Simulation summary

InCuCo2 (P3m1) / PET-OMat-S (machine-learned potential) / formation energy 0.4 eV atom⁻¹
PbLaLiP2 (Pmmm), ε_[100] = +0.75%, uniaxial / GGA-PBE / length of lattice vector a 4.111 Å / unit cell dimension b 4.164 Å / cell length c 6.511 Å / ρ 6.183 g/cm3 / avg. NN distance rNN 2.706 Å / shortest La–neighbor distance in the first coordination shell 3.138 Å
YScTa2O8 (P2), +1.5% biaxial strain in the (001) plane / GW (G₀W₀@PBE) (remark: doubtful: the k-points may have missed a band edge, or a crossing of bands) / calculated bandgap 5.9 eV
Ta3GeO8 (I-42m) / r²SCAN (remark: doubtful: it includes the strain energy of another functional's geometry) / formation energy -2.5 eV atom⁻¹
SnGe (P63/mmc), at 6 GPa / GGA-PBEsol / ρ 7.387 g/cm3 / avg. NN distance rNN 2.799 Å / min. NN distance for Sn 2.799 Å
Y2SSe2 (P-6m2), -1% (0001) biaxial strain / SCAN / calculated direct gap Eg,dir 1.934 eV
diniobium carbide (Fd-3m) / GGA-PBE / ρ 7.696 g/cm3 / avg. NN distance rNN 2.186 Å / length of lattice vector a 8.806 Å / mean distance d_avg of the 3 nearest atoms from the Nb site 2.186 Å [observed: Nb2C (phase not stated): density 7.85 g/cm³ (X-ray)]
Ga2AlYN4 (I-4), ε_[001] = +0.8%, uniaxial / r²SCAN / mh* (harmonic average over directions) 1.774 m_0 / strain energy Es 0.200 meV atom⁻¹ / uniaxial stress (tension positive) 0.683 GPa
GeSi2N4 (P21/m), ε_[001] = -0.5%, uniaxial / GGA-PBE / mh* (harmonic average over directions) 1.143 m_0 / strain energy Es 0.265 meV atom⁻¹ / uniaxial stress (tension positive) -1.401 GPa
beryllium (P63/mmc), +0.8% (0001) biaxial strain / GGA-PBEsol (remark: without LO-TO splitting) / highest phonon wavenumber at q = 0 (without LO–TO splitting) 694 cm-1
molybdenum trioxide, 2D sheet, biaxially strained in plane by +2.25% / GGA-PBEsol / avg. NN distance rNN 1.765 Å / vertical distance between the top and bottom atoms 6.129 Å / shortest O–neighbor distance in the first coordination shell 1.673 Å / distance from O to its farthest first-shell neighbor 1.961 Å
CsN2 (I4/mmm), in the CsO2 lattice / LDA (remark: without LO-TO splitting) / highest phonon wavenumber at q = 0 (without LO–TO splitting) 1962 cm-1
Ti2AlN (P63/mmc) / GGA-PBEsol / density of states at the Fermi level 0.496 states/eV per atom / Voigt–Reuss–Hill shear modulus 126.1 GPa / Hill-averaged Young's modulus 301.8 GPa / c11 330.3 GPa / c12 74.29 GPa / c13 94.74 GPa [observed: shear modulus 120 GPa (speed of sound), Young's modulus 285 GPa (211 MAX phase)]
TaCr2CN2 (Amm2) / GGA-PBEsol / calculated bandgap 0.0 eV
TaWS2Se2 (P3m1) / PET-OMAD-S (machine-learned potential) (remark: doubtful: it includes the strain energy of another functional's geometry) / formation energy -0.8 eV atom⁻¹
BiCdBaF (P4/nmm), ε_[001] = -2%, uniaxial / r²SCAN / strain energy Es 0.981 meV atom⁻¹ / uniaxial stress (tension positive) -0.577 GPa
Sn3HfS2Se6 (P3m1) / r²SCAN / calculated direct gap Eg,dir 1.205 eV
AlAuSe2 (P3m1) / revPBE (remark: doubtful: it includes the strain energy of another functional's geometry) / formation energy -0.3 eV atom⁻¹
FeCo (Cmmm) / rSCAN / net magnetization 2.3 Bohr magnetons per atom [observed: FeCo (Pm-3m): saturation moment per atom 2.5 μB (0 K)]
AuNiMn2Sb2 (R3m), pressurized to 2 GPa / GGA-PBEsol / volumetric change -1.799 %
TaScBa2O6 (Pmm2) / GGA-PBEsol / formation energy -3.3 eV atom⁻¹
Hf3SiO4 (Imm2) / GGA-PBEsol / density of states within about 0.2 eV of the Fermi energy 0.370 states/eV per atom
ordered In0.5Al0.5N (Pmn21), +3% (001) biaxial strain / GGA-PBE / calculated direct gap Eg,dir 0.933 eV [observed: In0.5Al0.5N (alloy, wurtzite, P63mc): optical gap 2.56 eV (film, sputtered on sapphire, degenerate n-type 10^20-10^21 cm-3, Burstein-Moss shifted)]
NiSBr, 2D sheet, uniaxial Δa/a0 = +3%, with a the shortest lattice vector / LDA / work function 5.6 eV